First-principles data

Task: estimate the DFT (r2SCAN) result for VIr2Zn (P4/mmm) ((001) in-plane biaxial strain of +1%).
Answer: cell length a 2.854 Å, lattice parameter c 6.761 Å, density 15.10 g/cm3, avg. NN distance rNN 2.616 Å, smallest first-neighbour distance of iridium 2.599 Å and distance from Ir to its farthest first-shell neighbor 2.854 Å

Q: What does hybrid DFT (HSE06) give for r-BN (R3m) (under an applied pressure of 1.5 GPa)?
A: The calculated band gap is 5.29 eV.
Measurements on BN (3-layer polytype, R3m) at ambient pressure find an optical gap of 5.95 eV (8 K, micro-photoluminescence).

Task: estimate the DFT-PBEsol result for HfTaAl (Ima2).
Answer: resistivity ρ at 300 K 60.6 μΩ cm

Q: What does hybrid DFT (HSE06) give for CdTe5 (P2/m)?
A: The formation energy from the elements is -0.06 eV atom⁻¹.

Task: estimate the sX-LDA result for Cs2MgH4 (I4/mmm).
Answer: calculated band gap 3.49 eV

Q: What does DFT-PBEsol give for Ca2RuH6 (Fm-3m) (in the unit cell of Sr2RuH6) (remark: doubtful)?
A: The direction-averaged hole mass mh (harmonic mean) is 9.258 m0.

Task: estimate the r2SCAN+D3(BJ) result for A-type La2O3.
Answer: calculated smallest direct gap 4.346 eV
As measured, La2O3 (C-form, Ia-3) has an optical gap of 5.6 eV (film, onset of strong absorption, UV absorption edge).

Task: estimate the DFT-PBEsol result for SrScNiAs2 (I-4m2).
Answer: bulk modulus B0 62 GPa

Q: What does DFT (r2SCAN) give for NaFeO3 (R-3c) (on the lattice of NaRuO3) (remark: doubtful: the cells may differ in a second way, such as a distortion that only some of them made, so their differences needn't come from the stated change)?
A: The largest local spin magnetic moment μ_spin is 3.029 Bohr magnetons.

Q: What does r2SCAN-L give for Ca4YScSe6 (C2/m)?
A: The N(E) within ~0.4 eV of EF is 0.401 states/eV per atom.

Task: estimate the CAM-B3LYP result for ScHfTaO6 (P42nm).
Answer: calculated band gap 8.30 eV

Task: estimate the PET-MAD-S 1.6 (machine-learned potential) result for Fr2SbIBr4 (I4mm).
Answer: arithmetic mean of the Voigt and Reuss shear moduli 6.30 GPa, Young's modulus (Voigt–Reuss–Hill average) 16.03 GPa, elastic constant C11 14.89 GPa, elastic constant C12 7.55 GPa, elastic constant C13 10.69 GPa and elastic constant C33 21.88 GPa

Task: estimate the AM05+U result for CaTaVO6 (Cm).
Answer: atomic volume 16.4 Å3/atom

Task: estimate the DFT (r2SCAN) result for ZrCu3S4 (I-42m).
Answer: atomic volume 19.4 Å3/atom

Q: What does DFT-PBEsol give for Na2CdSnSe4 (I-4)?
A: The atomic volume is 30.0 Å3/atom.

Task: estimate the GAM result for Sr3Mg2As4 (C2/m).
Answer: formation energy from the elements -0.50 eV atom⁻¹

Q: What does hybrid DFT (HSE06) give for YCuGe (P63mc)?
A: The formation energy from the elements is -0.80 eV atom⁻¹.

Task: estimate the rVV10 result for PtTi2S3Se3 (P3m1).
Answer: formation energy from the elements -0.96 eV atom⁻¹

Q: What does hybrid DFT (HSE06) give for Ni3Sn4 (C2/m)?
A: The N(E) within ~0.2 eV of EF is 0.293 states/eV per atom.

Q: What does DFT (LDA) give for omega-phase Ti?
A: The atomic volume is 15.8 Å3/atom.
In experiments on Ti (P63/mmc), the volume is 17.66 Å³/atom (diffraction).

Task: estimate the B1WC result for γ-Ge3N4 (Fd-3m) (at 10 GPa).
Answer: calculated band gap 3.50 eV

Q: What does PET-OMat-S (machine-learned potential) give for Cd3HgZn2Te6 (P3m1)?
A: The elastic constant C44 is 13.37 GPa, the isotropic Poisson ratio (VRH) is 0.319, the speed of sound (longitudinal, polycrystalline) is 3.104 km/s, the transverse acoustic velocity vT in polycrystalline form is 1.602 km/s and the Debye characteristic temperature from elastic data is 164.6 K.

Task: estimate the SevenNet-l3i5 (machine-learned potential) result for CaLiYIn (F-43m).
Answer: speed of sound (longitudinal, polycrystalline) 3.878 km/s, transverse acoustic velocity vT in polycrystalline form 1.949 km/s and Debye characteristic temperature from elastic data 216.5 K

Task: estimate the PET-OMAD-S (machine-learned potential) result for CdIn2SiAsP3 (Cm).
Answer: arithmetic mean of the Voigt and Reuss shear moduli 32.23 GPa, Young's modulus (Voigt–Reuss–Hill average) 83.50 GPa, highest Γ-point phonon frequency of the simulation cell 449.3 cm-1, energy relative to the composition-weighted average of CdIn2SiAs4 and CdIn2SiP4 in their I-42m forms 2.421 meV atom⁻¹, isotropic Poisson ratio (VRH) 0.295 and speed of sound (longitudinal, polycrystalline) 4.861 km/s